{"compound": "HfCo3Al2", "space_group": "P4/mmm", "method": "PBEsol", "minimum optical phonon frequency ω_min at the Γ point (imaginary modes negative) [cm^-1]": 102.6}
{"compound": "Mn2HgSeTe2", "space_group": "Cm", "method": "AM05", "remark": "not the ground state; doubtful: the gap is so narrow that the bands may be crossed or inverted", "computed E_gap [eV]": 0.06}
{"compound": "In2Al2NP3", "space_group": "Amm2", "system": "-1.5% biaxial strain parallel to (001)", "method": "MACE-MPA-0+D3(BJ) (machine-learned potential)", "E(ε) − E(0) [meV/atom]": 2.405, "average in-plane stress (tensile positive) [GPa]": -1.308}
{"compound": "Ti4Ga2CN", "space_group": "P-3m1", "method": "PET-MAD-S 1.6 (machine-learned potential)", "formation energy from the elements [eV per atom]": -1.12}
{"compound": "molybdenum diarsenide", "space_group": "P63/mmc", "method": "HSE12s", "V/N [Å³ per atom]": 18.5, "experiment": "MoAs2 (C2): volume 16.77 Å³/atom (diffraction)"}
{"compound": "cadmium gallate", "space_group": "P-42m", "method": "r2SCAN", "remark": "doubtful: two programs disagree under PBEsol", "double refraction (n_e − n_o)": -0.006}
{"compound": "ZrAuIn", "space_group": "P63mc", "method": "PBEsol", "remark": "without LO-TO splitting", "maximum zone-center phonon frequency (no LO-TO splitting) [cm^-1]": 189}
{"compound": "CaScLi2Ga2", "space_group": "P-3m1", "method": "MACE-MPA-0 (machine-learned potential)", "minimum optical phonon frequency ω_min at the Γ point (imaginary modes negative) [cm^-1]": 82.04}
{"compound": "MgSiO3", "space_group": "Ibam", "system": "+3.38% shear strain between [001] and [010]", "method": "G0W0+BSE", "E_b (lowest direct exciton) [eV]": 1.140, "lowest dipole-allowed exciton energy [eV]": 6.696, "index of refraction n at a wavelength of 589 nm accounting for electron-hole attraction": 1.529, "experiment": "unstrained MgSiO3 (clinoenstatite): refractive index 1.66 (at 589 nm, single listed index)"}
{"compound": "Hf2ZrTi3N6", "space_group": "C2/m", "method": "r2SCAN+SOC", "density of states within about 0.4 eV of the Fermi energy [states/eV per atom]": 0.386}
{"compound": "Sn6SiO8", "space_group": "F-43m", "method": "r2SCAN", "formation energy from the elements [eV per atom]": -1.67}
{"compound": "MgLa3Y2", "space_group": "P4/mmm", "method": "AM05+U", "density of states within about 0.2 eV of the Fermi energy [states/eV per atom]": 1.431}
{"compound": "CaPtPb2O6", "space_group": "Cmmm", "system": "uniaxially strained by +4.5% along [100]", "method": "HSE06", "V/N [Å³ per atom]": 14.1}
{"compound": "AsFCl2", "space_group": "Cm", "system": "6 GPa", "method": "LDA", "V/N [Å³ per atom]": 18.0}
{"compound": "CuInSb", "space_group": "Fmmm", "method": "r2SCAN", "formation energy from the elements [eV per atom]": 0.14}
{"compound": "Na2MnSnCl6", "space_group": "R3", "method": "PBEsol", "V/N [Å³ per atom]": 24.9}
{"compound": "SiGe9", "space_group": "I-4m2", "system": "uniaxially strained by +0.8% along [110]", "method": "HSE06", "average lateral strain [%]": -0.205}
{"compound": "Zn3PdAg", "space_group": "C2/c", "method": "PBEsol", "minimum optical phonon frequency ω_min at the Γ point (imaginary modes negative) [cm^-1]": 48.01}
{"compound": "BaMnSi", "space_group": "P4/nmm", "method": "r2SCAN+D3(BJ)", "minimum optical phonon frequency ω_min at the Γ point (imaginary modes negative) [cm^-1]": 64.96}
{"compound": "Au2Al2Se3Te", "space_group": "C2", "method": "PBEsol", "remark": "without LO-TO splitting", "maximum zone-center phonon frequency (no LO-TO splitting) [cm^-1]": 358}
{"compound": "antimony telluroiodide", "space_group": "P3m1", "method": "PET-OMat-S+D3(BJ) (machine-learned potential)", "V/N [Å³ per atom]": 35.4, "experiment": "SbTeI (C2/m): volume 34.63 Å³/atom (diffraction)"}
{"compound": "CrB-type YGe", "space_group": "Cmcm", "system": "+1.6% biaxial strain in the (001) plane", "method": "vdW-DF3-opt1", "V/N [Å³ per atom]": 22.6}
{"compound": "RuAg", "space_group": "Pmma", "method": "PBEsol", "V/N [Å³ per atom]": 15.1}
{"compound": "Au2Al2SSe3", "space_group": "C2", "method": "r2SCAN+D3(BJ)-ATM", "hole effective mass (harmonic mean over directions) [mₑ]": 1.068}
{"compound": "AuGaS2", "space_group": "R-3m", "system": "fixed AuAlS2 cell", "method": "LDA", "computed lowest direct bandgap [eV]": 1.317}
{"compound": "Ca3SiO", "space_group": "Imma", "system": "-2% biaxial strain parallel to (001)", "method": "r2SCAN", "remark": "without LO-TO splitting", "maximum zone-center phonon frequency (no LO-TO splitting) [cm^-1]": 427}
{"compound": "K2Ca2IBr5", "space_group": "P1", "method": "r2SCAN", "V/N [Å³ per atom]": 37.7}
{"compound": "barium aluminate", "space_group": "Ama2", "system": "ε_biax = +2% in the (001) plane, all other strains zero", "method": "HSE06+BSE", "index of refraction n at a wavelength of 589 nm accounting for electron-hole attraction": 1.789, "experiment": "unstrained BaAl2O4 (P63): refractive index 1.683 (at 589 nm)"}
{"compound": "SrMgPdGe2", "space_group": "I-4m2", "system": "applied [100]–[001] shear of +3%", "method": "PET-OMat-S (machine-learned potential)", "minimum optical phonon frequency ω_min at the Γ point (imaginary modes negative) [cm^-1]": 85.72}
{"compound": "Heusler ScCu2In", "space_group": "Fm-3m", "method": "LDA+U", "density of states within about 0.2 eV of the Fermi energy [states/eV per atom]": 0.357, "average Fermi velocity [10⁵ m/s]": 6.009}
{"compound": "NiPtAs2", "space_group": "P-3m1", "method": "HSE06", "minimum optical phonon frequency ω_min at the Γ point (imaginary modes negative) [cm^-1]": 81.90}
{"compound": "AgCNS", "space_group": "R3m", "method": "r2SCAN", "V/N [Å³ per atom]": 22.5, "experiment": "AgCNS (C2/c): volume 18.00 Å³/atom (293 K, diffraction)"}